Simulation summary

Pnma SrH2(011) on Fm-3m PbS(100)
functional: r2SCAN+rVV10 with HSE06 band edges
remark: this method missed its lab check
conduction band offset ΔE_c (positive if lower in PbS): 2.01 eV

K₂Au intermetallic [I4/mcm]
functional: DFT (r2SCAN)
abs(C_Q) for Au: 0.873 MHz
highest NQR transition frequency for Au: 0.436 MHz

(GdₓY₁₋ₓ)₂Ti₂O₇ (x = 0.625) [Fd-3m], statistically disordered mixed crystal
functional: DFT (r2SCAN)
net spin moment m_s: 0.00 Bohr magnetons per atom

CrIr intermetallic [Cmmm]
functional: DFT (r2SCAN)
abs(C_Q) for Ir: 158 MHz
highest NQR transition frequency for Ir: 83.6 MHz

LaFe₂Al₃ intermetallic [P6/mmm]
functional: DFT (r2SCAN)
Bader partial charge averaged over La sites: 1.35 e
Bader partial charge averaged over Fe sites: -1.27 e
Bader partial charge averaged over Al sites: 0.39 e

NbW on amorphous SiO2
functional: DFT (r2SCAN)
remark: a learned potential made the glass
unrelaxed work of adhesion: 2.072 J/m²

I-42d ZnGeP2(100) on F-43m GaP(100), fit 2
functional: hybrid DFT (HSE06)
remark: not checked against measurements
valence band offset ΔE_v (positive if lower in GaP): 0.10 eV

Sr₄Fe₃IrO₁₂ (strontium iron iridium oxide) [P4/m], 193Ir Mössbauer spectroscopy
functional: DFT (r2SCAN)
nuclear quadrupole splitting of Ir: -0.43 mm/s
V_zz at the Ir nucleus: -2.80 ×10²¹ V/m²
η of the EFG at Ir: 0.00

Mg₂PN₃ [Cmc2₁], vanadium substitutional on magnesium
functional: r2SCAN with HSE06 band edges
triple donor level (+2/+3) above E_v: 0.08 eV

Ti₂RhIr intermetallic [Cmcm], 193Ir Mössbauer spectroscopy
functional: DFT (r2SCAN)
nuclear quadrupole splitting of Ir: -1.72 mm/s
V_zz at the Ir nucleus: -9.89 ×10²¹ V/m²
η of the EFG at Ir: 0.91

YMg₄Ir intermetallic [Pmma], 193Ir Mössbauer spectroscopy
functional: DFT (r2SCAN)
nuclear quadrupole splitting of Ir: -1.69 mm/s
V_zz at the Ir nucleus: -10.6 ×10²¹ V/m²
η of the EFG at Ir: 0.47

AgLaOTe [P4/nmm], vanadium substitutional on lanthanum
functional: r2SCAN with HSE06 band edges
remark: further charges may be stable
classical NMP barrier (e⁻ capture, initial charge state 0): 0.09 eV

PaOBr [P2/m]
functional: hybrid DFT (HSE06)
calculated bandgap energy: 1.06 eV

Ti₂Ag intermetallic [I4/mmm]
functional: r2SCANh
formation energy: -0.02 eV per atom
experimental value: formation enthalpy = -6.901 kJ/mol (powder, direct synthesis calorimetry)

Ba₂MgGa intermetallic [Cmcm]
functional: DFT (r2SCAN)
η of the EFG at Ba: 0.22
V_zz at the Mg nucleus: -1.75 ×10²¹ V/m²
η of the EFG at Mg: 0.61

Sc2GeTe4 [C2/m], Mn on Ge's site, in the growth that favours it most
functional: r2SCAN+rVV10 with HSE06 band edges
remark: Its formation energy is below zero at every Fermi level, so either the crystal takes up this defect in bulk, or a competing phase that would limit it isn't listed
defect formation energy with E_F halfway between the VBM and CBM: -0.16 eV

Ti6FeAs2 [P-62m]
functional: r2SCAN + spin-orbit coupling
Fe orbital moment for magnetization along the b axis: 0.012 μ_B
Fe orbital moment for magnetization along [210]: 0.011 μ_B

TlFe₂AuI₈ (thallium iron gold iodide) [C2/m]
functional: r2SCAN+U+rVV10
abs(C_Q) for Au: 176 MHz
highest NQR transition frequency for Au: 92.1 MHz

LaTiNbIr₂ intermetallic [I-4m2]
functional: DFT (r2SCAN)
V_zz at the Ir nucleus: -25.2 ×10²¹ V/m²
η of the EFG at Ir: 0.15
abs(C_Q) for Ir: 498 MHz
highest NQR transition frequency for Ir: 250 MHz

KNaNdTaO5 [P4/nmm], Mn on Ta's site, in the growth that favours it most
functional: r2SCAN with HSE06 band edges
remark: further charges may be stable
defect formation energy with E_F halfway between the VBM and CBM: 0.17 eV

SnNb₂O₆ (tin niobium oxide) [C2/c], chlorine substitutional on oxygen, site 8f at 0.07 0.08 0.59
functional: r2SCAN with HSE06 band edges
remark: further charges may be stable
donor level (0/+1) below E_c: 0.36 eV

AuIn2 [Fm-3m]
functional: MS2
formation energy: -0.27 eV per atom
experimental value: formation enthalpy = -18 kcal/mol, or -0.26 eV/atom (298.15 K)

MnKH₂Cl₈ [P-1]
functional: hybrid DFT (HSE06)
calculated E_g (direct): 1.34 eV

TaN(10-10) (P-62m)/BeO(10-10) (P6₃mc)
functional: r2SCAN+rVV10
remark: this method failed a lab check: work of separation
interface separation energy: 1.22 J/m²